{"compound": "tetragonal Ba122", "space_group": "I4/mmm", "method": "DFT-r2SCAN", "volume [Å³ per atom]": 21.5, "measured": "volume 20.43 Å³/atom (293 K, diffraction)"}
{"compound": "Sr2SiS4", "space_group": "P21/m", "method": "r2SCAN+rVV10", "density [g/cm³]": 3.26, "energy above competing phases [meV/atom]": -65, "cohesive energy [eV/atom]": 4.83, "measured": "density 3.18 g/cm³ (monoclinic, direct density measurement)"}
{"compound": "hexagonal Ni₂Si₃", "space_group": "P6₃/mmc", "method": "DFT-r2SCAN", "volume [Å³ per atom]": 12.8}
{"compound": "rhombohedral Co₁₆SiO₃(CO₃)₁₅", "space_group": "R32", "method": "r2SCAN+U", "volume [Å³ per atom]": 9.5}
{"compound": "monoclinic MgMn₉Co₈Al₁₈", "space_group": "C2/m", "method": "DFT-r2SCAN", "density [g/cm³]": 5.33, "energy above competing phases [meV/atom]": 57, "cohesive energy [eV/atom]": 4.05, "states at Fermi level [per eV per atom]": 0.42}
{"compound": "triclinic Sr₁₆V₁₂O₃₉", "space_group": "P1", "method": "a learned potential, on slabs that it relaxed and DFT didn't", "mean surface energy of the equilibrium shape, from slabs that a learned potential relaxed and DFT didn't [J/m²]": 1.07, "share of the equilibrium shape on its main form of face, from slabs that a learned potential relaxed and DFT didn't [%]": 37, "flatness of the equilibrium shape, from slabs that a learned potential relaxed and DFT didn't": 1.29, "elongation of the equilibrium shape, from slabs that a learned potential relaxed and DFT didn't": 1.02, "sphericity of the equilibrium shape, from slabs that a learned potential relaxed and DFT didn't": 0.89}
{"compound": "Y4As2O", "space_group": "I4/mmm", "method": "DFT-r2SCAN", "density [g/cm³]": 5.65, "energy above competing phases [meV/atom]": 262, "cohesive energy [eV/atom]": 5.28, "states at Fermi level [per eV per atom]": 0.46}
{"compound": "ZnInSbTe", "space_group": "R3m", "system": "(10-14) surface", "method": "r2SCAN+rVV10", "surface energy [J/m²]": 0.59}